DFT results

HSE06@PBE predicts that a (110)-oriented surface of MgO (film thickness 10.5 Å) has a calculated band gap of 3.62 eV. Experimentally, bulk MgO (Fm-3m) has a band gap of 7.8 eV.
WC predicts that LiMg$_2$Ag in Fm$\bar{3}$m has a density of states within about 0.2 eV of the Fermi level of 0.344 states/eV per atom and a mean Fermi velocity of 10.29 10⁵ m/s.